Compound; Space group; Case; Theory; Remark; Result; observed
wadsleyite-type Zn2SiO4; -; -; DD-RSH-CAM; -; "calculated max. energy gap near E_F 5.713 eV; calculated occupied-unoccupied gap 5.713 eV"; Zn2SiO4 (willemite, R-3): band gap 5.4 eV
Ag2V4O11; P-1; -; LAK; -; "calculated max. energy gap near E_F 1.179 eV; calculated occupied-unoccupied gap 1.179 eV"; Ag2V4O11 (C2/m): band gap 2.0 eV (nanostructure, diffuse reflectance)
Mg3MnN3; Cmcm; -; r²SCAN+rVV10; -; "calculated max. energy gap near E_F 0.983 eV; calculated occupied-unoccupied gap 0.983 eV"; -
tetragonal Fr2AgAuCl6; I4/mmm, tetragonal; Ag_i^{0} defect, 30-atom host supercell; DD-RSH-CAM; -; "calculated max. energy gap near E_F 0.841 eV; calculated occupied-unoccupied gap 0.131 eV; total spin moment per cell 1 μB; largest single-site spin moment (m_max) 0.456 μB"; -
orthorhombic Ba2WO5; Pnma, orthorhombic; Sb_W defect, 1 of 4 replaced; HSE06; -; "calculated max. energy gap near E_F 2.473 eV; calculated occupied-unoccupied gap 1.107 eV; total spin moment per cell 1 μB; largest single-site spin moment (m_max) 0.478 μB"; undoped Ba2WO5 (Pnma): band gap 3.9 eV (powder, UV-vis diffuse reflectance)
orthorhombic RbCa2Cl5; Immm, orthorhombic; -; AM05; -; "calculated max. energy gap near E_F 4.899 eV; calculated occupied-unoccupied gap 4.899 eV"; -
alpha-cristobalite GeO2; -; W_Ge defect, 1 of 8 replaced; r2SCAN; -; "calculated max. energy gap near E_F 3.479 eV; calculated occupied-unoccupied gap 0.149 eV"; undoped GeO2 (rutile, P42/mnm): band gap 4.68 eV
ZnAl2O4 spinel; -; S_O defect, 1 of 16 replaced; HSE06; -; "calculated max. energy gap near E_F 4.522 eV; calculated occupied-unoccupied gap 4.522 eV"; -
TaVO5; Pnma; Ag substituting for V, 1 in 4; PBEsol; doubtful; calculated max. energy gap near E_F 1.382 eV; -
rhombohedral InGa2AlO6; R-3, rhombohedral; O_i^{0} defect, 40-atom host supercell; HSE06; doubtful: the cells may differ in a second way, such as a distortion that only some of them made, so their differences needn't come from the stated change; "calculated max. energy gap near E_F 4.093 eV; calculated occupied-unoccupied gap 4.093 eV"; -
Lu2ZnO4; C2/m; neutral O vacancy (site 2 of 4), 28-atom cell; WC; -; "calculated max. energy gap near E_F 1.895 eV; calculated occupied-unoccupied gap 1.895 eV"; -
monoclinic CsRbHOCl; Cm, monoclinic; O_i^{0} defect, 30-atom host supercell; HSE06; -; "calculated max. energy gap near E_F 4.233 eV; calculated occupied-unoccupied gap 4.233 eV"; -
zinc-blende ZnTe; -; -; HSE06; -; "calculated max. energy gap near E_F 2.224 eV; calculated occupied-unoccupied gap 2.224 eV"; band gap 2.2 eV (cubic, 298 K)
orthorhombic CsGdZnTe3; Cmcm, orthorhombic; V_Gd^{0} defect, 36-atom host supercell; HSE06; doubtful: the k-mesh, or the interpolation on it, may be too coarse; calculated max. energy gap near E_F 1.721 eV; CsGdZnTe3 (Cmcm): optical gap 2.13 eV (at an unstated temperature, by optical absorption, on a single crystal)
hexagonal Tl3BO3; P63/m, hexagonal; V_B^{0} defect, 28-atom host supercell; PBEsol; -; "calculated max. energy gap near E_F 0.914 eV; calculated occupied-unoccupied gap 0.000 eV"; -
MgPSe3; -; Si_P defect in a sheet, dopant: Si, 7.14%; HSE06; -; "calculated max. energy gap near E_F 2.819 eV; total spin moment per cell 1 μB; largest single-site spin moment (m_max) 0.108 μB"; -
triclinic Tl3Cu3Ta2S8; P1, triclinic; Cd_Cu defect (site 2 of 2), 1 of 6 replaced; HSE06; -; "calculated max. energy gap near E_F 1.496 eV; calculated occupied-unoccupied gap 0.664 eV; total spin moment per cell 1 μB; largest single-site spin moment (m_max) 0.123 μB"; -
tetragonal CsAgCdTe2; I-4m2, tetragonal; -; WC; -; "calculated max. energy gap near E_F 0.861 eV; calculated occupied-unoccupied gap 0.861 eV"; -
orthorhombic KNbO3; -; -; HSE06; -; "calculated max. energy gap near E_F 3.422 eV; calculated occupied-unoccupied gap 3.422 eV"; -
monoclinic GaNbO4; C2/m, monoclinic; -; r²SCAN0; -; "calculated max. energy gap near E_F 6.341 eV; calculated occupied-unoccupied gap 6.341 eV"; -
perovskite ZnGeO3; Pnma, orthorhombic; -; r²SCAN+D3(BJ); -; "calculated max. energy gap near E_F 2.757 eV; calculated occupied-unoccupied gap 2.757 eV"; -
trigonal HfZr2TiSe8; P3m1, trigonal; Te_Se defect (site 7 of 8), 1 of 32 replaced; LC-ωPBE; -; "calculated max. energy gap near E_F 4.824 eV; calculated occupied-unoccupied gap 4.824 eV"; -
tetragonal B3As2Sb; I-4m2, tetragonal; -; HSE06; -; "calculated max. energy gap near E_F 1.456 eV; calculated occupied-unoccupied gap 1.456 eV"; -
orthorhombic NaHgPO4; Cmcm, orthorhombic; -; LDA; -; "calculated max. energy gap near E_F 1.628 eV; calculated occupied-unoccupied gap 1.628 eV"; -
triclinic Sn2Ge2SSe7; P1, triclinic; -; HSE06+D3(BJ); -; "calculated max. energy gap near E_F 0.727 eV; calculated occupied-unoccupied gap 0.727 eV"; -
trigonal Sn5S4Se6; P3m1, trigonal; -; TPSSh; -; "calculated max. energy gap near E_F 1.114 eV; calculated occupied-unoccupied gap 1.114 eV"; SnS0.8Se1.2 (alloy, P-3m1): optical gap 1.53 eV (300 K, piezoreflectance)
tetragonal CuAsO4; I-4, tetragonal; Ag_Cu defect, 1 of 4 replaced; DD-RSH-CAM; doubtful; calculated max. energy gap near E_F 3.564 eV; -
rhombohedral KTlCl2; R3m, rhombohedral; -; LC-ωPBE; -; "calculated max. energy gap near E_F 9.618 eV; calculated occupied-unoccupied gap 9.618 eV"; -
ilmenite-type LiNbO3; -; Ru_Nb defect, 1 of 8 replaced; HSEsol; -; "calculated max. energy gap near E_F 3.036 eV; calculated occupied-unoccupied gap 3.036 eV; total spin moment per cell 3 μB; largest single-site spin moment (m_max) 1.696 μB"; undoped LiNbO3 (R3c): band gap 4.09 eV (UV absorption edge)
chalcopyrite MgSiP2; I-42d; -; mBJ; -; "calculated max. energy gap near E_F 2.124 eV; calculated occupied-unoccupied gap 2.124 eV"; band gap 2.03 eV (chalcopyrite, 298 K, pseudodirect, E perpendicular to c, photoconductivity)
monoclinic TeSe2; C2, monoclinic; V_Se^{0} defect, 24-atom host supercell; HSE06+D3(BJ); -; "calculated max. energy gap near E_F 0.915 eV; calculated occupied-unoccupied gap 0.915 eV"; -
chalcopyrite ZnGeP2; I-42d; Pd substituting for Zn, 1 in 8; r²SCAN+SOC; -; "calculated max. energy gap near E_F 0.999 eV; calculated occupied-unoccupied gap 0.000 eV"; undoped ZnGeP2 (chalcopyrite, I-42d): band gap 2.2 eV (0 K, direct)